Benchmark for Ba3CrN3 (P63/m)

Lattice constant c
- calculated, r2SCAN: 5.443 Å
- lab: 5.497 Å (single crystal, single-crystal X-ray diffraction)

Lattice constant a
- calculated, r2SCAN: 8.339 Å
- lab: 8.201 Å (single crystal, single-crystal X-ray diffraction)